Calculated properties

At the RPBE level, Zr2SrBaO6 in P4/mmm shows a calculated VBM–CBM gap of 3.39 eV.
At the optB86b-vdW level, ZnAl7 in P4/mmm shows a calculated VBM–CBM gap of 0.00 eV.
According to hybrid DFT (HSE06), SrBaAsCl in P4/mmm has a calculated VBM–CBM gap of 0.17 eV.
At the DFT (PBEsol) level, Pt2Mo-type Ni2V in Immm ([010] axis strained uniaxially by -2%) shows a calculated VBM–CBM gap of 0.00 eV.
According to B3LYP, La2O2S in P-3m1 (lattice parameters set to Ho2O2S values) has a calculated VBM–CBM gap of 4.75 eV.
According to DFT (PBE), GaInY2O6 in R3 has a calculated VBM–CBM gap of 2.92 eV.
According to HSE06@PBE, NbTaAgLiO6 in R3 (+2% axial strain along [1-100] at fixed cross-section) has a calculated VBM–CBM gap of 4.03 eV.
At the DFT (PBEsol) level, SnCoBaTe4 in I-4 shows a calculated VBM–CBM gap of 0.00 eV.
According to DFT (PBE), Ni3Cu3Al2 in P-4m2 has a calculated VBM–CBM gap of 0.00 eV.
At the DFT (PBEsol) level, SnCdO3 in R32 ([1-100] axis strained uniaxially by +0.75%) shows a calculated VBM–CBM gap of 0.43 eV. In experiments on unstrained SnCdO3 (perovskite), the band gap is 3.0 eV.
According to GW (G0W0 from PBE), ordered Ti0.5Zr0.5O2 in Cmmm has a calculated VBM–CBM gap of 3.55 eV. Experimentally, Ti0.5Zr0.5O2 (alloy, Pbcn) has a band gap of 3.65 eV (diffuse reflectance at room temperature).
According to DFT (PBE), GaYN2 in P3m1 (lattice parameters set to InGaN2 values) has a calculated VBM–CBM gap of 1.13 eV.